Calculated properties

According to PET-OMat-S+D3(BJ) (machine-learned potential), orthorhombic LiAuS [Fddd] (+2% biaxial strain in the (100) plane) has a mean atomic volume of 18.4 Å³ per atom. As measured, unstrained LiAuS (Fddd) has a volume of 18.69 Å³/atom (153 K, diffraction).